crystal, space group, measured, method, average volume per atom [Å3/atom]
CsNa2InCl6, R3, -, DFT (r2SCAN), 28.7
tetragonal CuHf₂As₃, P-4m2, -, PET-OMat-S (machine-learned potential), 18.3
Sr2H2BrI, P4mm, -, PBEsol+D3(BJ), 21.6
tetragonal Ag₂InGaSe₄, I-4, -, PBE0, 26.6
YTlSSe, P-6m2, -, MS-PBEl, 28.2
GaNbO4, Cmcm, GaNbO4 (C2): volume = 12.59 Å³/atom (diffraction), vdW-DF-C09, 12.5
orthorhombic Sc₂SSe₂, Immm, -, DFT (LDA), 21.5
rhombohedral BSb, R-3m, -, DFT (PBEsol), 18.2
monoclinic RbKO₆, C2/m, -, hybrid DFT (HSE06), 17.9
triclinic GaTeH, P1, -, PET-OMat-S+D3(BJ) (machine-learned potential), 24.7
tetragonal TiW₂Ga, P4/mmm, -, DFT (PBEsol), 15.2
tetragonal SrNbNiAs₂, I-4m2, -, hybrid DFT (HSE06), 20.7